With PET-OMat-S (machine-learned potential), we obtain for Ag2MgGeS2Te2 [Fmm2, orthorhombic] an atomic volume of 27.4 Å3/atom.

Calculations on Ba3SrGa4Si4 [P-6m2, hexagonal] (ε_[0001] = -1.5%, uniaxial) with PBEsol yield an atomic volume of 25.0 Å3/atom.

With PET-MAD-S 1.6 (machine-learned potential), we obtain for Rb4CsH5 [R-3m, rhombohedral] an atomic volume of 27.7 Å3/atom.

Calculations on TiMnTe4 [P-3m1, trigonal] (at 2 GPa) with r²SCAN+rVV10 yield an atomic volume of 25.6 Å3/atom.

Calculations on Ti4GaSi [I422] with HSE06 yield an atomic volume of 15.8 Å3/atom.

Calculations on Sb2Se2Te [R-3m, rhombohedral] (ε_[11-20] = -2%, uniaxial) with LDA yield an atomic volume of 27.1 Å3/atom. Experimentally, unstrained Sb2Se2Te (R3m) has a volume of 28.79 Å³/atom (diffraction).

With PBEsol, we obtain for NbMo2 [P4/nmm, tetragonal] an atomic volume of 16.0 Å3/atom.

Calculations on LiLuSTe [P3m1, trigonal] with HSE06 yield an atomic volume of 25.6 Å3/atom.

With r²SCANh, we obtain for Sc2O3 (scandium oxide) [C2/m, monoclinic] an atomic volume of 12.0 Å3/atom. As measured, Sc2O3 (Ia-3) has a volume of 11.89 Å³/atom (296 K, diffraction).

With LDA, we obtain for RbLiI2 [Cmcm] an atomic volume of 35.9 Å3/atom.

With SG4, we obtain for TaAuCu [P-6m2, hexagonal] an atomic volume of 15.1 Å3/atom.

With HSE06, we obtain for AlNbO4 (aluminum niobate) [Cmmm, orthorhombic] ((100) in-plane biaxial strain of +1%) an atomic volume of 10.4 Å3/atom.